| Compound | Space group | System | measured | Functional | Result |
|---|---|---|---|---|---|
| rhombohedral ordered In$_{0.4}$Ga$_{0.6}$N | R3m, no. 160 | - | - | GGA-PBEsol | elastic stiffness coefficient c$_{33}$ 336.9 GPa; elastic stiffness coefficient c$_{44}$ 59.27 GPa; Hill-averaged Poisson ratio 0.301; hardness (Vickers, empirical estimate) 11.10 GPa; longitudinal wave velocity of the polycrystalline aggregate 6.293 km s⁻¹; transverse wave speed c$_T$ in a polycrystalline solid 3.360 km s⁻¹ |
| tetragonal Cd$_3$SeTe$_2$ | I$\bar{4}$m2, no. 119 | - | - | DFT-LDA | elastic stiffness coefficient c$_{33}$ 61.49 GPa; elastic stiffness coefficient c$_{44}$ 19.75 GPa; Hill-averaged Poisson ratio 0.373; longitudinal wave velocity of the polycrystalline aggregate 3.450 km s⁻¹; transverse wave speed c$_T$ in a polycrystalline solid 1.553 km s⁻¹; Debye temperature (elastic) 165.7 K |
| AuAgI2 | R3m | - | - | GGA-PBEsol | elastic stiffness coefficient c$_{33}$ 51.51 GPa; elastic stiffness coefficient c$_{44}$ 5.45 GPa; Hill-averaged Poisson ratio 0.420; longitudinal wave velocity of the polycrystalline aggregate 2.635 km s⁻¹; transverse wave speed c$_T$ in a polycrystalline solid 0.980 km s⁻¹; Debye temperature (elastic) 102.8 K |
| wurtzite AlSb | P63mc | - | - | DFT-LDA | elastic stiffness coefficient c$_{33}$ 117.1 GPa; elastic stiffness coefficient c$_{44}$ 23.69 GPa |
| tetragonal Li$_3$AgO$_3$ | P4$_2$/mnm, no. 136 | - | - | LDA+U | elastic stiffness coefficient c$_{33}$ 133.7 GPa; elastic stiffness coefficient c$_{44}$ 30.59 GPa; Hill-averaged Poisson ratio 0.317; longitudinal wave velocity of the polycrystalline aggregate 5.434 km s⁻¹; transverse wave speed c$_T$ in a polycrystalline solid 2.812 km s⁻¹; Debye temperature (elastic) 432.8 K |
| 2H-gallium arsenide | - | - | GaAs (F-43m): Vickers hardness 6.8 GPa (load 0.5 N, 295 K), longitudinal speed of sound 5.12 km/s, transverse speed of sound 3.35 km/s (single crystal, 300 K, piezoelectrically active shear mode); GaAs (sphalerite, F-43m): Poisson's ratio 0.29 | GGA-PBEsol | elastic stiffness coefficient c$_{33}$ 155.1 GPa; elastic stiffness coefficient c$_{44}$ 34.58 GPa; Hill-averaged Poisson ratio 0.245; hardness (Vickers, empirical estimate) 6.460 GPa; longitudinal wave velocity of the polycrystalline aggregate 4.892 km s⁻¹; transverse wave speed c$_T$ in a polycrystalline solid 2.841 km s⁻¹ |
| LaLuGa2O6 | P4/mmm | - | - | GGA-PBE | elastic stiffness coefficient c$_{33}$ 317.5 GPa; elastic stiffness coefficient c$_{44}$ 78.33 GPa; Hill-averaged Poisson ratio 0.288; longitudinal wave velocity of the polycrystalline aggregate 6.150 km s⁻¹; transverse wave speed c$_T$ in a polycrystalline solid 3.354 km s⁻¹; Debye temperature (elastic) 493.2 K |
| trigonal Cu$_2$GaScO$_4$ | P$\bar{3}$m1, no. 164 | at the lattice parameters of Cu$_2$GaAlO$_4$ | - | GGA-PBEsol | elastic stiffness coefficient c$_{33}$ 639.6 GPa; elastic stiffness coefficient c$_{44}$ 4.09 GPa |
| trigonal InGa$_3$P$_3$As | P3m1, no. 156 | - | - | GGA-PBEsol | elastic stiffness coefficient c$_{33}$ 165.5 GPa; elastic stiffness coefficient c$_{44}$ 34.95 GPa; Hill-averaged Poisson ratio 0.258; hardness (Vickers, empirical estimate) 6.493 GPa; longitudinal wave velocity of the polycrystalline aggregate 5.335 km s⁻¹; transverse wave speed c$_T$ in a polycrystalline solid 3.045 km s⁻¹ |
| BaSrHfTiO6 | P4/nmm | - | - | GGA-PBEsol | elastic stiffness coefficient c$_{33}$ 345.8 GPa; elastic stiffness coefficient c$_{44}$ 99.13 GPa |
| trigonal CeCuGeH | P$\bar{3}$m1, no. 164 | - | - | GGA-PBE | elastic stiffness coefficient c$_{33}$ 116.7 GPa; elastic stiffness coefficient c$_{44}$ 69.33 GPa; Hill-averaged Poisson ratio 0.220; longitudinal wave velocity of the polycrystalline aggregate 4.825 km s⁻¹; transverse wave speed c$_T$ in a polycrystalline solid 2.892 km s⁻¹; Debye temperature (elastic) 380.5 K |
| trigonal Se | P3221 | - | C33 74.1 GPa (hexagonal, single crystal, 300 K), C44 14.9 GPa (hexagonal, single crystal, 300 K), Poisson's ratio 0.27 (from measured elastic constants, ultrasonic) | PBE+D3(BJ) | elastic stiffness coefficient c$_{33}$ 98.60 GPa; elastic stiffness coefficient c$_{44}$ 37.22 GPa; Hill-averaged Poisson ratio 0.220 |
| ilmenite-type ZnGeO3 | R-3 | - | - | r2SCAN meta-GGA | elastic stiffness coefficient c$_{33}$ 282.3 GPa; elastic stiffness coefficient c$_{44}$ 30.45 GPa |
| KNaTa2O6 | P4/mmm | - | - | r2SCAN meta-GGA | elastic stiffness coefficient c$_{33}$ 472.1 GPa; elastic stiffness coefficient c$_{44}$ 90.11 GPa |
| rhombohedral gallium nitride (GaN) | R$\bar{3}$m, no. 166 | - | GaN (P63mc): Poisson's ratio 0.23 (biaxial strain, survey of literature data, x-ray lattice strain), transverse speed of sound 4.44 km/s (from the single-crystal elastic constants); GaN (wurtzite, P63mc): longitudinal speed of sound 8 km/s, Debye temperature 600 K | GGA-PBEsol | elastic stiffness coefficient c$_{33}$ 424.7 GPa; elastic stiffness coefficient c$_{44}$ 61.51 GPa; Hill-averaged Poisson ratio 0.242; longitudinal wave velocity of the polycrystalline aggregate 6.861 km s⁻¹; transverse wave speed c$_T$ in a polycrystalline solid 4.002 km s⁻¹; Debye temperature (elastic) 579.4 K |
| rhombohedral PbZnSeTe | R3m, no. 160 | - | - | DFT-LDA | elastic stiffness coefficient c$_{33}$ 38.50 GPa; elastic stiffness coefficient c$_{44}$ 7.75 GPa |
| trigonal Al$_3$NP$_2$ | P3m1, no. 156 | - | - | r2SCAN+rVV10 | elastic stiffness coefficient c$_{33}$ 255.3 GPa; elastic stiffness coefficient c$_{44}$ 49.02 GPa; Hill-averaged Poisson ratio 0.284; hardness (Vickers, empirical estimate) 8.338 GPa; longitudinal wave velocity of the polycrystalline aggregate 8.409 km s⁻¹; transverse wave speed c$_T$ in a polycrystalline solid 4.617 km s⁻¹ |
| Ge4Sn | I-4m2 | - | - | DFT-LDA | elastic stiffness coefficient c$_{33}$ 109.0 GPa; elastic stiffness coefficient c$_{44}$ 54.25 GPa; Hill-averaged Poisson ratio 0.219; hardness (Vickers, empirical estimate) 6.724 GPa; longitudinal wave velocity of the polycrystalline aggregate 4.670 km s⁻¹; transverse wave speed c$_T$ in a polycrystalline solid 2.802 km s⁻¹ |
| Ta2NbC3 | P-3m1 | - | - | r2SCAN meta-GGA | elastic stiffness coefficient c$_{33}$ 580.5 GPa; elastic stiffness coefficient c$_{44}$ 257.2 GPa; Hill-averaged Poisson ratio 0.221; longitudinal wave velocity of the polycrystalline aggregate 7.196 km s⁻¹; transverse wave speed c$_T$ in a polycrystalline solid 4.308 km s⁻¹; Debye temperature (elastic) 635.1 K |
| trigonal SnNbS$_2$Se$_2$ | P3m1, no. 156 | - | - | optB88-vdW | elastic stiffness coefficient c$_{33}$ 39.06 GPa; elastic stiffness coefficient c$_{44}$ 8.42 GPa; Hill-averaged Poisson ratio 0.263 |
| trigonal ordered Cd$_{0.5}$Zn$_{0.5}$Se | P3m1, no. 156 | - | - | GGA-PBEsol | elastic stiffness coefficient c$_{33}$ 106.2 GPa; elastic stiffness coefficient c$_{44}$ 16.01 GPa; Hill-averaged Poisson ratio 0.346; longitudinal wave velocity of the polycrystalline aggregate 3.858 km s⁻¹; transverse wave speed c$_T$ in a polycrystalline solid 1.870 km s⁻¹; Debye temperature (elastic) 213.1 K |
| wurtzite indium phosphide | - | - | InP (F-43m): Poisson's ratio 0.36, Knoop hardness 4.51 GPa, longitudinal speed of sound 5.13 km/s; InP (zincblende, F-43m): transverse speed of sound 3.1 km/s (300 K) | vdW-DF-C09 | elastic stiffness coefficient c$_{33}$ 125.2 GPa; elastic stiffness coefficient c$_{44}$ 24.03 GPa; Hill-averaged Poisson ratio 0.301; hardness (Vickers, empirical estimate) 4.450 GPa; longitudinal wave velocity of the polycrystalline aggregate 4.718 km s⁻¹; transverse wave speed c$_T$ in a polycrystalline solid 2.518 km s⁻¹ |
| trigonal Mg$_2$AsCl | P3m1, no. 156 | - | - | r2SCAN+D3(BJ) | elastic stiffness coefficient c$_{33}$ 99.43 GPa; elastic stiffness coefficient c$_{44}$ 6.33 GPa |
| trigonal ordered W$_{0.25}$Mo$_{0.75}$N | P$\bar{3}$m1, no. 164 | - | - | GGA-PBE | elastic stiffness coefficient c$_{33}$ 757.8 GPa; elastic stiffness coefficient c$_{44}$ 209.0 GPa |
| tetragonal zirconium germanate (ZrGeO$_4$) | I$\bar{4}$m2, no. 119 | - | - | PBEsol+D3(BJ)-ATM | elastic stiffness coefficient c$_{33}$ 260.7 GPa; elastic stiffness coefficient c$_{44}$ 37.80 GPa; Hill-averaged Poisson ratio 0.366; longitudinal wave velocity of the polycrystalline aggregate 7.093 km s⁻¹; transverse wave speed c$_T$ in a polycrystalline solid 3.265 km s⁻¹; Debye temperature (elastic) 474.3 K |
| hexagonal LaAg$_3$Si$_2$ | P6/mmm, no. 191 | - | - | GGA-PBE | elastic stiffness coefficient c$_{33}$ 149.2 GPa; elastic stiffness coefficient c$_{44}$ 33.52 GPa |
| hexagonal tungsten trisulfide (WS$_3$) | P6/mmm, no. 191 | - | - | GGA-PBEsol | elastic stiffness coefficient c$_{33}$ 217.0 GPa; elastic stiffness coefficient c$_{44}$ 18.29 GPa |
| trigonal InAl$_2$As$_3$ | P3m1, no. 156 | - | - | RPBE | elastic stiffness coefficient c$_{33}$ 116.0 GPa; elastic stiffness coefficient c$_{44}$ 29.70 GPa |
| trigonal Ga$_3$NAs$_2$ | P3m1, no. 156 | - | - | DFT-LDA | elastic stiffness coefficient c$_{33}$ 193.7 GPa; elastic stiffness coefficient c$_{44}$ 41.93 GPa; Hill-averaged Poisson ratio 0.300; hardness (Vickers, empirical estimate) 6.234 GPa; longitudinal wave velocity of the polycrystalline aggregate 5.058 km s⁻¹; transverse wave speed c$_T$ in a polycrystalline solid 2.702 km s⁻¹ |
| GeSi5C6 | P3m1 | - | - | GGA-PBEsol | elastic stiffness coefficient c$_{33}$ 527.7 GPa; elastic stiffness coefficient c$_{44}$ 154.0 GPa |
| wurtzite boron phosphide | - | - | BP (F-43m): Poisson's ratio 0.19, Knoop hardness 3200 kgf/mm², or 31.38 GPa (100 g load) | r2SCAN meta-GGA | elastic stiffness coefficient c$_{33}$ 481.3 GPa; elastic stiffness coefficient c$_{44}$ 145.3 GPa; Hill-averaged Poisson ratio 0.116; hardness (Vickers, empirical estimate) 26.56 GPa; longitudinal wave velocity of the polycrystalline aggregate 11.66 km s⁻¹; transverse wave speed c$_T$ in a polycrystalline solid 7.682 km s⁻¹ |
| K2Ca2AsSb | P4mm | - | - | DFT-LDA | elastic stiffness coefficient c$_{33}$ 39.11 GPa; elastic stiffness coefficient c$_{44}$ 6.52 GPa; Hill-averaged Poisson ratio 0.295; longitudinal wave velocity of the polycrystalline aggregate 3.587 km s⁻¹; transverse wave speed c$_T$ in a polycrystalline solid 1.935 km s⁻¹; Debye temperature (elastic) 198.9 K |